formula, space group, method, result, lab value
V2O5, Cc, r²SCAN, computed band gap 3.21 eV, "V2O5 (orthorhombic Pmmn): optical gap = 2.11 eV (powder, 300 K, UV-vis diffuse reflectance)"
TiNb6C, "I4/mmm, #139", r2SCAN+rVV10, volume 16.3 Å³ per atom, -